DFT results

Cu2InGaO4 (space group P2/m); PW91; electron band mass 0.42 m_0
Ta2Cl (space group C2/m); LDA; electronic DOS in a window of about ±0.2 eV centered on the Fermi energy 0.669 states/eV per atom; mean magnitude of the group velocity on the Fermi surface 4.093 10⁵ m/s
TiNbNi4 (space group F-43m); MACE-MPA-0 (machine-learned potential); K0 191 GPa
Li2MnCrF7 (space group Imma); PBE+U; largest local spin magnetic moment μ_spin 4.670 Bohr magnetons
ordered W0.75Mo0.25O3 (space group I4mm), under biaxial strain of -1.5% in the (100) plane; PBEsol (remark: doubtful); electron band mass 0.23 m_0
ScBi2FeO6 (space group R3), -2.4% biaxial strain in the (0001) plane; PBEsol; magnetization M 0.50 Bohr magnetons per atom
ordered Mg0.25Zn0.75O (space group Cm), uniaxial strain ∥ [001]: -0.5%; HSE06@PBE; calculated band gap Eg 3.12 eV [observed: Mg0.25Zn0.75O (alloy, wurtzite, P63mc): band gap 3.8 eV (film, 300 K, optical absorption)]
Al2InGa3N3As3 (space group P31m); LDA; average volume per atom 16.6 Å3/atom
Ba2TiSnO6 (space group Amm2); PBEsol+U; calculated Eg (direct) 2.120 eV
open-framework silicon (Si24); LDA; arithmetic mean of the Voigt and Reuss shear moduli 46.13 GPa; Young's modulus (Voigt–Reuss–Hill average) 116.4 GPa; E − E(diamond structure) 102.8 meV per atom; isotropic Poisson ratio (VRH) 0.262; empirically estimated Vickers hardness 6.966 GPa [observed: Si (Fd-3m): shear modulus 67 GPa (polycrystal, 298 K), Poisson's ratio 0.27 (298 K); Si (cubic, Fd-3m): Knoop hardness 1150 kgf/mm² (298 K); Si (phase not stated): Young's modulus 170 GPa (polycrystal, 298 K, polysilicon, uncertainty 10 GPa)]
Fe2CoNi (space group P4/mmm), +1% equibiaxial strain in (001), other strain components zero; PW91; magnetization M 1.91 Bohr magnetons per atom
spinel cadmium aluminate, uniaxial strain ∥ [001]: -0.8%; HSE06@PBE; calculated band gap Eg 4.41 eV
GaSbTe3 (space group C2/m); r2SCAN+D3(BJ)-ATM; electronic DOS in a window of about ±0.2 eV centered on the Fermi energy 0.335 states/eV per atom
ordered InCl0.5Br0.5 (space group P4/mmm); LDA (remark: without LO-TO splitting); maximum zone-center phonon frequency (no LO-TO splitting) 142 1/cm
Hf3Nb2O10 (space group I4/mmm), under biaxial strain of -1.2% in the (001) plane; PET-MAD-S 1.6 (machine-learned potential); average volume per atom 10.4 Å3/atom
Cr2PCl (space group P4mm); PBE; electronic DOS in a window of about ±0.4 eV centered on the Fermi energy 0.708 states/eV per atom; largest local spin magnetic moment μ_spin 0.983 Bohr magnetons
InAlAsSb (space group R3m); SevenNet-l3i5 (machine-learned potential); E_f -0.21 eV/atom
ordered In0.5Ga0.5P (space group P-4m2), at the lattice parameters of InGaAs2; r2SCANh; calculated band gap Eg 1.20 eV [observed: unstrained In0.5Ga0.5P (alloy, F-43m): band gap 1.9 eV (298 K, direct, random alloy (disordered Ga/In))]
Zn2Cd2SSeTe2 (space group Pmm2); PBE; average volume per atom 28.6 Å3/atom
ordered Sn0.5Si0.5O2 (space group Cc), +2.4% uniaxial deformation along [010], cell otherwise fixed; LAK (remark: doubtful); hole eff. mass (directional harmonic avg.) 3.686 m_0
Mg2ZrTiO6 (space group I4/m); MACE-MPA-0 (machine-learned potential) (remark: without LO-TO splitting); maximum zone-center phonon frequency (no LO-TO splitting) 885 1/cm
TaNbCN (space group P4/mmm); LAK; electronic DOS in a window of about ±0.2 eV centered on the Fermi energy 0.382 states/eV per atom; mean magnitude of the group velocity on the Fermi surface 8.769 10⁵ m/s
La3AgSiS7 (space group P6_3), uniaxial strain ∥ [0001]: -1.5%; HSE06; calculated Eg (direct) 2.950 eV
Cs2O6BrCl (space group Cm); PBEsol; lattice parameter along the a axis 6.616 angstrom; length of lattice vector b 6.385 angstrom; unit-cell parameter c 9.237 angstrom; mass density 4.067 g/cc; average distance from each atom to its closest neighbor 1.908 angstrom; lattice angle β of the conventional cell 93.00 °